First-principles data

Calculations on O3RuV (space group R3c) with SevenNet-l3i5 (machine-learned potential) (remark: doubtful: it relaxed to a cell whose proportions differ from the given one's by over 8%; without LO-TO splitting) yield a top optical phonon of 561 cm-1.
With r2SCAN+D4, we obtain for In3GaSe4 (space group P3m1) a theoretical smallest direct gap of 0.765 eV.
With r²SCAN, we obtain for NiPt3Si8Ti4 (space group Pm) (remark: doubtful: it includes the strain energy of another functional's geometry) an energy of formation of -0.5 eV/atom.
With GGA-PBE, we obtain for LaTaTe (space group P4/nmm) (at 4 GPa) a volume of 28 Å³/atom.
With MACE-MPA-0 (machine-learned potential), we obtain for fcc Co a volume of 11 Å³/atom. When Co (Fm-3m) is measured, the volume is 11.13 Å³/atom (diffraction).
Calculations on CoPtSi2 (space group Pmn21) with SevenNet-l3i5 (machine-learned potential) yield a volume of 14 Å³/atom.
With DFT-LDA, we obtain for BaCu3Ga4 (space group P4/mmm) a density of states within about 0.2 eV of the Fermi level of 0.450 states/eV per atom.
Calculations on GeHfO4 (space group P-4m2) with GGA-PBE yield a volume of 11 Å³/atom. In the lab, GeHfO4 (I41/a) shows a volume of 10.34 Å³/atom (diffraction).
With DFT-LDA, we obtain for NiO (space group Fm-3m) (remark: doubtful) a density of states within about 0.2 eV of the Fermi level of 0.891 states/eV per atom, a mean Fermi velocity of 4.272 10⁵ m/s, a shear modulus (Hill average) of 54.70 GPa, a Young's modulus (Hill average) of 153.5 GPa, an elastic constant C11 of 384.9 GPa and an elastic constant C12 of 205.2 GPa. Experimentally, it has a shear modulus of 84 GPa (298 K, fully dense), a Young's modulus of 231.9 GPa (single crystal, 298 K), a C11 of 334 GPa (read from graph) and a C12 of 125 GPa (NaCl-type, 296 K).
Calculations on costibite CoSbS (space group Pmn21) with r²SCAN yield a volume of 17 Å³/atom. When CoSbS (Pmn21) is measured, the volume is 17.15 Å³/atom (diffraction).
Calculations on Al8Pd4Th (space group I4/mmm) (on the lattice of ThCu4Al8) with PET-OMat-S (machine-learned potential) yield an elastic constant C44 of 62.47 GPa, a Poisson's ratio (Hill average) of 0.287, a longitudinal speed of sound in a polycrystal of 6.081 km/s, a transverse speed of sound in a polycrystal of 3.322 km/s and an elastic Debye temperature of 440.5 K.
With rev-vdW-DF2, we obtain for ordered W0.5Mo0.5STe (space group Cm) (+0.75% biaxial strain in the (100) plane) a hole mass (harmonic mean over directions) of 1.295 m_e, an energy relative to the unstrained cell of 1.217 meV/atom and a mean in-plane stress, positive in tension of 1.309 GPa.
Calculations on Al3C5Ta3 (space group P6_3/mmc) (at 20 GPa) with GGA-PBEsol yield a volume of 10 Å³/atom.
Calculations on MgMn4O8 (space group R-3m) with MS2 yield a density of states within about 0.4 eV of the Fermi level of 0.222 states/eV per atom, a spin polarisation near the Fermi level of -100 % and a largest spin moment on one atom of 2.388 μB.
Calculations on Nb2S5 (space group C2/m) with GGA-PBEsol yield a mean distance from the Nb site to its 6 nearest neighbours of 2.450 Å.
With SevenNet-0+D3(BJ) (machine-learned potential), we obtain for KLaO6Zr2 (space group Amm2) a lowest optical phonon at the zone centre (negative if imaginary) of -40.23 cm⁻¹.
With MACE-MPA-0 (machine-learned potential), we obtain for Si4C3Ge (space group Cm) (-3% uniaxial strain along [100]) an energy relative to the unstrained cell of 7.445 meV/atom and a uniaxial stress, positive in tension of -6.114 GPa.
Calculations on O2Ru (space group P4_2/mnm) with MACE-MPA-0 (machine-learned potential) yield a lowest optical phonon at the zone centre (negative if imaginary) of 136.2 cm⁻¹.
Calculations on Ag7In5 (space group Imm2) (+2.4% uniaxial strain along [100], other dimensions held) with revTPSS yield a density of states within about 0.4 eV of the Fermi level of 0.264 states/eV per atom.
With PET-MAD-S 1.6 (machine-learned potential), we obtain for Al2As2GaSb (space group P3m1) a lowest optical phonon at the zone centre (negative if imaginary) of 52.20 cm⁻¹.
Calculations on an isolated sheet of SeTeZr with GGA-PBE yield a theoretical band gap of 0.4 eV.
With r²SCAN, we obtain for H2Sr (space group Fm-3m) a volume of 17 Å³/atom. When H2Sr (Pnma) is measured, the volume is 14.93 Å³/atom (293 K, diffraction).
Calculations on O3PbSi (space group R32) with MACE-MPA-0 (machine-learned potential) yield a volume of 12 Å³/atom. In the lab, O3PbSi (P2/c) shows a volume of 14.79 Å³/atom (diffraction).
With rev-vdW-DF2, we obtain for Al2Ge2Se5 (space group P-3m1) a volume of 22 Å³/atom.